[DFT (PBEsol)] HfCuMgO4 (Imma, no. 74): total magnetic moment per atom = 0.1 μ_B/atom
[sX-LDA] VMoHfS6 (P312, no. 149): total magnetic moment per atom = 0.3 μ_B/atom
[DFT (PBEsol)] full-Heusler Fe2MnSi, +3% biaxial strain parallel to (001), zero out-of-plane strain: total magnetic moment per atom = 0.8 μ_B/atom; vs measured: unstrained Fe2MnSi (Fm-3m): saturation moment per atom 0.575 μB (saturation magnetization)
[HSE06 hybrid DFT] Co2CsSe2 (I4/mmm, no. 139): total magnetic moment per atom = 1.0 μ_B/atom
[r2SCAN meta-GGA] InNi5 (Cmmm, no. 65), ferromagnetic configuration: total magnetic moment per atom = 0.4 μ_B/atom
[N12] FePt4PdAs (P4/mmm), on the lattice of FePt4PdP: total magnetic moment per atom = 0.0 μ_B/atom
[mTASK] FeV (P4/mmm, no. 123) (remark: doubtful): total magnetic moment per atom = 0.8 μ_B/atom; vs measured: FeV (Pm-3m): net moment 0.41 μB/atom (roughly)
[SOGGA] Cu4Ti3 (I4/mmm, no. 139), -2.4% uniaxial deformation along [001]: total magnetic moment per atom = 0.0 μ_B/atom
[r²SCAN+rVV10] C10H14FeN4O12 (P-1, no. 2), at 8 gigapascals (remark: doubtful: two programs disagree under rVV10): total magnetic moment per atom = 0.1 μ_B/atom
[DFT (PBEsol)] LuCu2O4 (I41/a), -1% uniaxial strain along [001]: total magnetic moment per atom = 0.1 μ_B/atom
[r²SCAN+D3(BJ)] 1T-vanadium(IV) selenide (P-3m1, no. 164), at 0.5 gigapascals: total magnetic moment per atom = 0.4 μ_B/atom
[r²SCAN+D3(BJ)] VSeS (Pm, no. 6), ferromagnetic configuration: total magnetic moment per atom = 0.3 μ_B/atom
[HSEsol] CrCuIn2S4 (Amm2, no. 38): total magnetic moment per atom = 0.6 μ_B/atom
[HSE06 hybrid DFT] Fe3N8 (R-3m), spins parallel: total magnetic moment per atom = 0.2 μ_B/atom
[v2-sregTM] PtNi4 (I4/m), +2.4% biaxial strain in the (001) plane, other dimensions held: total magnetic moment per atom = 0.6 μ_B/atom
[DFT-LDA] Co3Pt2 (P-3m1): total magnetic moment per atom = 0.0 μ_B/atom
[HSE06 hybrid DFT] VAg3Se4 (Imm2, no. 44): total magnetic moment per atom = 0.1 μ_B/atom
[DFT (PBEsol)] Cu5Co7 (P3m1): total magnetic moment per atom = 0.9 μ_B/atom
[HSE06 hybrid DFT] Cu4ZnCdO8 (F-43m): total magnetic moment per atom = 0.6 μ_B/atom
[DFT-LDA] MnNbS4 (P2/m), on the lattice of NbWS4: total magnetic moment per atom = 0.3 μ_B/atom
[DFT (PBEsol)] Ag3Co4 (I4/mmm, no. 139), with the lattice vectors of Ir4Ag3: total magnetic moment per atom = 1.0 μ_B/atom
[HISS] Ni3Pd3Co4 (P3m1, no. 156), -2% uniaxial deformation along [11-20]: total magnetic moment per atom = 1.1 μ_B/atom
[HSE06+D3(BJ)] FeSCl7 (P1): total magnetic moment per atom = 0.6 μ_B/atom
[r2SCAN meta-GGA] AlCoTi (P-62m, no. 189): total magnetic moment per atom = 0.1 μ_B/atom
[HSE06 hybrid DFT] HNiOF (R3m, no. 160), spin arrangement: tetrahedral: total magnetic moment per atom = 0.0 μ_B/atom
[r2SCAN meta-GGA] Gd3ZrO (P-4m2): total magnetic moment per atom = 0.0 μ_B/atom
[HSE06+D3(BJ)] TaFeTe2 (P3m1), spins up-up-down: total magnetic moment per atom = 0.1 μ_B/atom
[TM] Ti2NbTe4 (C2/m), +2.25% biaxial strain in the (001) plane: total magnetic moment per atom = 0.1 μ_B/atom
[HSE06 hybrid DFT] rocksalt plutonium antimonide: total magnetic moment per atom = 2.5 μ_B/atom; vs measured: saturation moment per atom 0.34 μB (single crystal, 5 K, SQUID magnetization)
[rVV10] CoFe3Ir4Sr8 (R3m, no. 160), with the lattice vectors of Sr8Ir4CoPt3: total magnetic moment per atom = 0.6 μ_B/atom
[DFT (PBEsol)] Fe4Pt (I4/m), spins parallel: total magnetic moment per atom = 2.2 μ_B/atom
[mTASK] MnFeZrGe2 (I-4m2), at 6 GPa: total magnetic moment per atom = 1.1 μ_B/atom